{"formula": "Sc4GeS3", "case": "(100) film, about 8 Å thick", "xc": "DFT (PBEsol)", "work function Φ [eV]": 3.36}
{"formula": "DyNi₂Ge₂", "sg": "I4/mmm", "xc": "LDA (VWN)", "density of states N(E) averaged over approximately E_F ± 0.4 eV [states/eV per atom]": 2.431, "spin polarization around the Fermi energy [%]": -72.41, "largest atomic spin magnetic moment [μ_B]": 4.725}
{"formula": "AuAg₂In", "sg": "P4/mmm", "case": "neutral vacancy on the Au sublattice (V_Au), 32-atom cell", "xc": "r2SCAN+D3(BJ)", "density of states N(E) averaged over approximately E_F ± 0.4 eV [states/eV per atom]": 0.308}
{"formula": "H₃GaNF₃", "sg": "Aem2", "experimental value": "volume = 9.14 Å³/atom (diffraction)", "xc": "SevenNet-l3i5 (machine-learned potential)", "cell volume per atom [Å^3/atom]": 9.5}
{"formula": "Ag₇Cu₂(100) surface", "sg": "P1̄", "case": "14.4 Å film", "xc": "DFT (PBEsol)", "average nearest-neighbor distance [Å]": 2.676, "z_max − z_min of the slab's atomic positions [Å]": 13.69, "shortest interatomic distance d_min [Å]": 2.596}
{"formula": "Ca₂Zn₄Al₃Sn", "sg": "C222", "xc": "DFT (PBEsol)", "remark": "doubtful: it relaxed to a cell whose proportions differ from the given one's by over 8%", "theoretical band-gap energy [eV]": 0.00}
{"formula": "AgGa₆Sn", "sg": "P4/mmm", "case": "Au substitutional on Ag (Au_Ag), 1 in 4", "xc": "DFT (LDA)", "density of states N(E) averaged over approximately E_F ± 0.4 eV [states/eV per atom]": 0.372}
{"formula": "LaZn4", "sg": "Cmcm", "case": "neutral La vacancy, 30-atom cell", "xc": "DFT (r2SCAN)", "average displacement of first-nearest-neighbor atoms away from the defect site [Å]": -0.017, "largest atomic shift in the host crystal [Å]": 0.132}
{"formula": "SrMgZn₂", "sg": "R3̄m", "xc": "hybrid DFT (HSE06)", "theoretical band-gap energy [eV]": 0.00}
{"formula": "Zr₈N₃O₂(110) surface", "sg": "C2/m", "case": "16.5 Å film", "xc": "DFT (PBEsol)", "specific surface energy [J/m²]": 2.00}
{"formula": "Mg5Pt3", "sg": "I4/mcm", "case": "(101) surface, 11.7 Å film", "xc": "r2SCAN+SOC", "remark": "doubtful: it includes the strain energy of another functional's geometry", "specific surface energy [J/m²]": 1.13}
{"formula": "Ti₂SiMoC₄", "sg": "P3m1", "case": "neutral vacancy on the Ti sublattice (V_Ti) (site 2 of 4), 48-atom cell, from the pure elements", "xc": "DFT (r2SCAN)", "E_form [eV]": 6.44}
{"formula": "L12 TiCo3", "sg": "Pm-3m", "case": "Rh substituting for Co, 1 in 24", "xc": "DFT (PBEsol)", "density of states N(E) averaged over approximately E_F ± 0.4 eV [states/eV per atom]": 1.339, "spin polarization around the Fermi energy [%]": -13.61, "total magnetic moment per cell [μ_B]": 5.365, "largest atomic spin magnetic moment [μ_B]": 0.366}
{"formula": "Cd₃HgSe₂Te₂", "sg": "Amm2", "case": "Sb substitutional on Te (Sb_Te), 1 in 8", "xc": "DFT (LDA)", "remark": "doubtful: it includes the strain energy of another functional's geometry", "substitution energy [eV]": 1.33}
{"formula": "beta-MoGe₂", "sg": "I4/mmm", "case": "Ag substitutional on Ge (Ag_Ge), 1 in 18", "xc": "DFT (r2SCAN)", "density of states N(E) averaged over approximately E_F ± 0.4 eV [states/eV per atom]": 0.357}
{"formula": "Ba₂ScTaO₆", "sg": "Amm2", "case": "neutral Ta interstitial (Taᵢ), 30-atom cell, from the pure elements", "xc": "DFT (PBEsol)", "E_form [eV]": 6.06}
{"formula": "RbAuS₂", "sg": "P4/mbm", "xc": "hybrid DFT (HSE06)", "VRH shear modulus G [GPa]": 12.25, "E_VRH [GPa]": 31.52, "C11 [GPa]": 32.89, "C12 [GPa]": 13.31, "C13 [GPa]": 9.91, "C33 [GPa]": 115.3}
{"formula": "Nb₇Ru(100) surface", "sg": "I4/mmm", "case": "9.1 Å film", "xc": "DFT (r2SCAN)", "average nearest-neighbor distance [Å]": 2.712, "z_max − z_min of the slab's atomic positions [Å]": 6.990, "shortest interatomic distance d_min [Å]": 2.596}
{"formula": "CuSnSb", "sg": "P3m1", "case": "neutral Sb vacancy, 27-atom cell, from the pure elements", "xc": "DFT (LDA)", "remark": "doubtful: it includes the strain energy of another functional's geometry", "E_form [eV]": 1.75}
{"formula": "InAl₃As₃Sb", "sg": "Pm", "case": "Sn substitutional on Al (Sn_Al) (next to 4 As), 1 in 12", "xc": "DFT (LDA)", "remark": "doubtful: it includes the strain energy of another functional's geometry", "substitution energy [eV]": 1.54}
{"formula": "MnNi₅(010) surface", "sg": "Cmmm", "case": "15.7 Å film", "xc": "HSEsol", "theoretical band-gap energy [eV]": 0.00}
{"formula": "NbRu3Si2", "sg": "P4/mmm", "case": "neutral Ru vacancy (14-fold site), 24-atom cell, from the pure elements", "xc": "DFT (PBEsol)", "E_form [eV]": 2.05}
{"formula": "Ta₃W₂N₅", "sg": "Amm2", "xc": "DFT (r2SCAN)", "unit cell dimension a [Å]": 2.877, "b [Å]": 2.909, "length of lattice vector c [Å]": 25.15}
{"formula": "Sr₄NbSb₃O₁₄", "sg": "Cm", "xc": "SOGGA11", "theoretical band-gap energy [eV]": 1.41}
{"formula": "Sc3Pd2Al3Si", "sg": "P-62m", "case": "(10-10) surface, 18.4 Å film", "xc": "DFT (r2SCAN)", "average nearest-neighbor distance [Å]": 2.658, "z_max − z_min of the slab's atomic positions [Å]": 16.93, "shortest interatomic distance d_min [Å]": 2.553}
{"formula": "Ag2CuAl4", "sg": "Imm2", "case": "(010) surface, 7.7 Å film", "xc": "hybrid DFT (HSE06)", "remark": "doubtful: the cells may differ in a second way, such as a distortion that only some of them made, so their differences needn't come from the stated change", "density of states N(E) averaged over approximately E_F ± 0.2 eV [states/eV per atom]": 0.308}
{"formula": "Co₃NiAl₃", "sg": "R3m", "xc": "DFT (r2SCAN)", "theoretical band-gap energy [eV]": 0.00}
{"formula": "YAu₄Sn(101) surface", "sg": "P4/mmm", "case": "13.5 Å film", "xc": "DFT (r2SCAN)", "theoretical band-gap energy [eV]": 0.00}
{"formula": "Ta₅Mo₂", "sg": "R3̄m", "xc": "r2SCAN+SOC", "cell volume per atom [Å^3/atom]": 17.2}
{"formula": "Hf₃Ta₂S₅Se₅", "sg": "P3m1", "case": "I substitutional on S (I_S) (site 1 of 5), 1 in 15", "xc": "HSE06+D3(BJ)", "density of states N(E) averaged over approximately E_F ± 0.4 eV [states/eV per atom]": 0.250}
{"formula": "alpha-Ga₂O₃", "sg": "R3̄c", "case": "Co substitutional on Ga (Co_Ga), 1 in 16", "xc": "DFT (r2SCAN)", "unit cell dimension a [Å]": 4.973, "length of lattice vector c [Å]": 13.41, "average distance from the impurity site to the 6 nearest atoms [Å]": 1.939, "relative change in volume per atom [%]": -0.731}
{"formula": "ordered W₀.₅Mo₀.₅S₂", "sg": "Cmm2", "case": "2D form, 2 layers", "experimental value": "bulk W0.5Mo0.5S2 (alloy, 2H, P63/mmc): smallest direct gap = 1.94 eV (80 K, reflectance spectroscopy)", "xc": "BEEF-vdW", "theoretical lowest direct band-gap energy E_dir [eV]": 1.707}